Computed values

When B33 ZrNi (#63) (under an applied pressure of 15 GPa) is calculated with DFT (LDA), the density of states within about 0.2 eV of the Fermi energy is 0.700 states/eV per atom and the average band velocity magnitude at EF is 3.122 10⁵ m/s.

We ran DFT (PBE) on CrFeHgZn (P4mm) (at 4 GPa) (remark: not the ground state) and found that its density of states within about 0.2 eV of the Fermi energy is 0.680 states/eV per atom, its average band velocity magnitude at EF is 2.511 10⁵ m/s, its degree of spin polarisation around EF is -47.05 % and its largest local magnetic moment (spin contribution) is 3.560 μB.

We ran DFT (PBEsol) on LaYPt4Ga4 (#99) and found that its atomic volume is 18.5 Å³/atom.

We ran DFT (PBEsol) on In2AuGaP4 (#25) and found that its density of states within about 0.2 eV of the Fermi energy is 0.368 states/eV per atom.

When Ir2N (#225) is calculated with MACE-MPA-0 (machine-learned potential) (remark: doubtful: the cell is unstable against strain in DFT), the compression modulus is 345 GPa.

When Ga2CS (#160) (under uniaxial strain of +1% in the [0001] direction) is calculated with DFT (PBE), the cell length a is 3.508 Å, the c is 18.83 Å, the density is 4.556 g cm⁻³, the mean NN distance is 2.088 Å, the smallest first-neighbour distance of gallium is 1.972 Å and the largest Ga–ligand distance in the first coordination shell is 2.054 Å.

When CdZn2O3 (#119) (+0.75% (001) biaxial strain) is calculated with DFT (PBEsol) (remark: without LO-TO splitting), the top zone-centre optical mode is 504 cm-1.

We ran rev-vdW-DF2 on FeNbTe4 (#6) (+1.5% (001) biaxial strain) and found that its largest Fe–ligand distance in the first coordination shell is 3.129 Å and its relative change in the (001) interplanar spacing is -1.482 %.

In the lab, unstrained Si3N4 (Fd-3m) shows a band gap of 5.05 eV. We ran HSE06@PBE on beta-Si3N4 (P63/m) (-0.8% uniaxial strain along [0001]) and found that its computed direct band gap is 6.078 eV.

When LaYO3 (#156) (under an applied pressure of 5 GPa) is calculated with DFT (PBEsol), the atomic volume is 14.1 Å³/atom.

When Ca3Cr4Ga4 (#217) is calculated with DFT (PBE), the computed Eg sampled on the k-grid (possibly larger than the full-zone gap, set to 0 when less than 0.1 eV) is 0.00 eV.

We ran DFT (PBE) on TiGeO4 (#65) and found that its computed E_gap is 1.31 eV.